Calculated properties

At the HSE06 hybrid DFT level, zinc-blende beryllium monosulfide ((111)-plane biaxial strain: +2%) shows a theoretical band gap of 4.10 eV. Measurements on unstrained BeS (F-43m) find a band gap of 5.5 eV.
According to DFT (PBEsol), B2 In1 Lu1 O6 [R3̄, #148] has a theoretical band gap of 3.75 eV.
At the GLLB-SC level, GeSi7 [Pmm2] (+1% uniaxial strain along [001]) shows a theoretical band gap of 0.84 eV.
According to vdW-DF-cx, WCdInF6 [P312] (remark: doubtful: a missing or small moment may come from starting with too little spin, or none) has a theoretical band gap of 0.00 eV.
According to DD-r²SCANH, ordered In₀.₅Al₀.₅P₀.₅As₀.₅ [P3m1, #156] (external pressure of 1 GPa) has a theoretical band gap of 2.25 eV.
According to DD-RSH-CAM, Cd1 S4 Se2 Zn5 [P3m1, #156] (external pressure of 2 GPa) has a theoretical band gap of 3.21 eV.
At the rVV10 level, PtTe [R-3m] (-1.2% uniaxial strain along [1-100]) shows a theoretical band gap of 0.00 eV. When unstrained PtTe (R-3m) is measured, the band gap is 0 eV (a metal, no gap).
According to HSE06+D3(BJ), N6 Zn1 [P2₁/c, #14] (uniaxially strained by +1.5% along [010], zero transverse strain) has a theoretical band gap of 4.99 eV.
According to HSE06 hybrid DFT, Ca4PBiBrCl [P2/m] has a theoretical band gap of 1.30 eV.
According to r2SCAN meta-GGA, Ge1 O4 Pb1 Sr2 [Pmm2, #25] has a theoretical band gap of 1.32 eV.
According to DFT (PBEsol), zinc-blende ZnO has a theoretical band gap of 0.58 eV. In the lab, it shows a band gap of 3.27 eV (zinc blende).
According to HISS, Ag1 Cu1 P1 [F4̄3m, #216] has a theoretical band gap of 0.00 eV.
According to r²SCAN+SOC, C1 Ir1 V2 [R3̄m, #166] has a theoretical band gap of 0.00 eV.
At the PBEsol+D3(BJ) level, Cu1 Hg2 In1 Te4 [Cm, #8] ((010)-plane biaxial strain: +1.2%) shows a theoretical band gap of 0.00 eV.
According to TASK, ordered Mg₀.₇₅Cd₀.₂₅O [Pmmm, #47] has a theoretical band gap of 3.53 eV.
At the HSE06 hybrid DFT level, YLuB2 [P-1] shows a theoretical band gap of 0.00 eV.
According to HSE06 hybrid DFT, Br2 Cl1 F4 I1 Rb4 [Amm2, #38] (at the lattice parameters of Cs₄Br₂IClF₄) has a theoretical band gap of 3.58 eV.
At the HSE06+D3(BJ) level, Hf2 Se3 Te3 Ti1 [P3m1, #156] (uniaxially strained by +4.5% along [112̄0], zero transverse strain) shows a theoretical band gap of 0.00 eV.
According to DFT-LDA, Br4 Cl2 Hf1 Na2 [C2/m, #12] (at the lattice parameters of In₂HfCl₂Br₄) has a theoretical band gap of 2.91 eV.
At the HSE06 hybrid DFT level, Au1 K1 Se2 [P4/mbm, #127] shows a theoretical band gap of 1.68 eV.
According to HSE06 hybrid DFT, Cs2 I6 Po1 [I4/m, #87] (+4.5% biaxial strain parallel to (001), zero out-of-plane strain) has a theoretical band gap of 2.23 eV.
According to HSE06 hybrid DFT, Ru1 Ta5 [C2/m, #12] (uniaxially strained by +3% along [010], zero transverse strain) has a theoretical band gap of 0.00 eV.
At the DD-PBE0 level, monoclinic AgCNS shows a theoretical band gap of 3.98 eV. Experiment gives AgCNS (C2/c) a band gap of 3.4 eV (powder, nanostructure, diffuse reflectance).
According to HSE06 hybrid DFT, lanthanum zirconium oxide pyrochlore has a theoretical band gap of 5.66 eV.